Crystal & Symmetry & System & Theory & Remark & Result & measured \\
\hline
orthorhombic TiNiSi & Pnma & - & DFT (PBEsol) & - & average DOS within approximately ±0.4 eV of the Fermi level 0.534 states/eV per atom & - \\
Ba$_2$ZrHfO$_6$ & Fm$\bar{3}$m & - & DFT-LDA & doubtful: it includes the strain energy of another functional's geometry & formation energy per atom -3.7 eV atom⁻¹ & - \\
InGa$_3$O$_6$ & R32 & - & rSCAN & doubtful: it includes the strain energy of another functional's geometry & ΔE relative to the R3 configuration 26.38 meV per atom & - \\
YAlO$_3$ (yttrium orthoaluminate) & R3 & - & MACE-MPA-0 (machine-learned potential) & - & Hill-averaged shear modulus G$_H$ 72.11 GPa; E$_{VRH}$ 186.6 GPa; elastic tensor component C$_{11}$ 301.9 GPa; elastic tensor component C$_{12}$ 107.0 GPa; elastic tensor component C$_{13}$ 73.17 GPa; elastic tensor component C$_{33}$ 258.2 GPa & - \\
Li6CoO4 & P42/nmc & - & LDA+U & - & conduction-band effective mass 1.74 m_e & - \\
Au$_2$In$_3$Bi & R3m & - & DFT (PBEsol) & - & formation energy per atom -0.2 eV atom⁻¹ & - \\
Nb$_3$WO$_8$ & Cmmm & - & WC & doubtful: it includes the strain energy of another functional's geometry & formation energy per atom -2.4 eV atom⁻¹ & - \\
Au1 Cl1 Te2 & Cmcm & - & DFT (PBE) & - & volume per atom 28 Å³ per atom & volume = 26.16 Å³/atom (diffraction) \\
monoclinic zirconia & P2$_1$/c & uniaxial strain ε = +1% along [010] & DFT (PBEsol) & - & maximum distance from O to its first-shell neighbors 2.255 angstrom; mean transverse normal strain -0.481 % & - \\
cubic Ag2O & Pn-3m & -1.5% biaxial strain in the (001) plane & HSE06 hybrid DFT & - & calculated energy band gap 1.2 eV & unstrained Ag2O (Pn-3m): band gap = 1.2 eV \\
Ta$_3$VO$_{10}$ & Pm & keeping the Ta$_3$NbO$_{10}$ lattice & TPSS & doubtful & conduction-band effective mass 0.94 m_e & - \\
Pb$_2$SSe & P4/mmm & - & DFT (PBEsol) & - & ρ 8.053 g/cm^3; average nearest-neighbor distance ⟨d$_{NN}$⟩ 3.003 angstrom; unit cell dimension a 4.247 angstrom; length of lattice vector c 6.008 angstrom; average nearest-neighbor distance at the 6-coordinate Pb site 3.003 angstrom & - \\
Ag$_2$PtO$_2$ & R$\bar{3}$m & - & RPBE & - & volume per atom 17 Å³ per atom & - \\
SiPSe$_3$ & P2$_1$/c & - & HSE06@PBE & - & calculated lowest direct band-gap energy E$_{dir}$ 2.127 eV & - \\
La2ScTiO6 & P4/mmm & at 4.5 GPa & r2SCAN meta-GGA & doubtful & maximum local spin moment 0.517 μB & - \\
NaCuSe & P4/nmm & +2.4% strain along [110], no Poisson relaxation & RPBE & without LO-TO splitting & highest optical phonon frequency at Γ 177 cm⁻¹ & - \\